compound	space group	case	measured	theory	V/N [Å³/atom]
TaSbO5	I4mm	-	-	DFT (PBE)	19.1
Na$_2$CdGeO$_4$	Pmm2	-	-	DFT (PBEsol)	11.6
Rb$_2$PtC$_2$	P-3m1	-	volume = 26.08 Å³/atom (diffraction)	DFT (LDA)	24.4
LiZnSb	P6$_3$mc	-2.4% uniaxial deformation along [010]	-	PET-OMat-S (machine-learned potential)	20.5
GeSiS4	I-4	+2.4% uniaxial strain along [110]	-	RPBE	26.4
K$_3$V$_2$SbO$_6$	C2/m	-	-	PBE+U	14.0
BaCo$_2$PAs	I4mm	-	-	DFT (PBEsol)	18.1
Zn$_3$STe$_2$	C222	(001) plane strained biaxially by -2.4%	-	DFT (PBE)	26.2
Sr2FeTaO6	P4/mmm	-	Sr2FeTaO6 (P21/c): volume = 12.57 Å³/atom (diffraction)	SevenNet-l3i5 (machine-learned potential)	13.1
ordered WSe$_{0.5}$Te$_{1.5}$	P3m1	-	-	SevenNet-l3i5+D3(BJ) (machine-learned potential)	23.2
Mo$_2$Co	Fm-3m	pressurized to 8 GPa	-	EAM (force field)	16.3
BAlN2	P-4m2	-1% biaxial strain in the (001) plane	-	PET-OMAD-S (machine-learned potential)	8.0
rock-salt SrO	Fm-3m	-2% uniaxial deformation along [001]	unstrained SrO (Fm-3m): volume = 14.99 Å³/atom (diffraction)	CHGNet 0.3.0 (machine-learned potential)	17.5
Pb$_3$In$_5$	C222	-	-	PET-MAD-S 1.6 (machine-learned potential)	28.4
SnSi2Ge3	P3m1	-0.8% biaxial strain in the (11-20) plane	-	GFN1-xTB (tight binding)	24.4
Ti4S2Se3Te3	P3m1	-	-	PBE+D3(BJ)	22.3
CdMg$_3$S$_3$Te	P3m1	(0001) plane strained biaxially by +2%	-	DFT (r2SCAN)	26.3
InGa$_2$AlSb$_4$	R3m	(0001) plane strained biaxially by +1.5%	-	PET-MAD-S 1.6 (machine-learned potential)	31.3
LiScO$_2$	P4$_1$2$_1$2	-	-	DFT (LDA)	12.2
chalcopyrite CuGaSe2	I-42d	-1.5% biaxial strain in the (001) plane	unstrained CuGaSe2 (I-42d): volume = 21.76 Å³/atom (293 K, diffraction)	DFT (LDA)	20.7
wurtzite CuI	P6$_3$mc	+1.6% uniaxial deformation along [0001]	unstrained CuI (P63mc): volume = 28.51 Å³/atom (diffraction)	DFT (LDA)	26.4
Ti$_2$NbCN$_2$	P-3m1	-	-	MACE-MPA-0 (machine-learned potential)	10.1
δ-HfN	-	(001) plane strained biaxially by +1.5%	unstrained HfN (Fm-3m): volume = 11.53 Å³/atom (diffraction)	DFT (PBE)	12.0
PbSe	P6$_3$/mmc	-	PbSe (Fm-3m): volume = 28.71 Å³/atom (diffraction)	rVV10	30.2
Zr2Br5Cl3	P1	-2.4% biaxial strain in the (010) plane	-	DFT (LDA)	27.3
Cd$_2$SnMgO$_4$	P4mm	-	-	PET-MAD-S 1.6 (machine-learned potential)	14.7
NiMg	Pm-3m	-	-	DFT (PBEsol)	13.6
CdSe	P3121	-	CdSe (P63mc): volume = 28.05 Å³/atom (diffraction)	PET-OMAD-S (machine-learned potential)	24.7
LiCu	R-3m	-	-	PET-OMat-S (machine-learned potential)	12.6
ScZnTlC$_2$	P-4m2	pressurized to 15 GPa	-	DFT (PBE)	14.6
ordered Sn$_{0.5}$Ge$_{0.4}$Si$_{0.1}$	Cm	+1% uniaxial deformation along [010]	-	PET-OMat-S (machine-learned potential)	29.5
MgCr2O4	I41/amd	+3% biaxial strain in the (001) plane	unstrained MgCr2O4 (I41/amd): volume = 10.31 Å³/atom (diffraction)	DFT (PBEsol)	10.2